When yttrium trialuminide (Fm-3m) is calculated with rev-vdW-DF2, the volume is 20.3 Å³/atom.
We ran LDA on In3Sn2 (Fmmm) (+0.8% (001) biaxial strain) and found that its density of states within about 0.2 eV of the Fermi level is 0.497 states/eV per atom and its mean in-plane stress, positive in tension is 0.273 GPa.
When zinc silicon nitride (P3m1) is calculated with PET-OMat-S (machine-learned potential) (remark: without LO-TO splitting), the highest zone-center phonon frequency is 979 cm-1.
When wurtzite cadmium telluride (P6_3mc) is calculated with PBE0, the calculated band gap is 2.15 eV. In the lab, CdTe (P63mc) shows a band gap of 1.47 eV (film, UV-Vis absorption).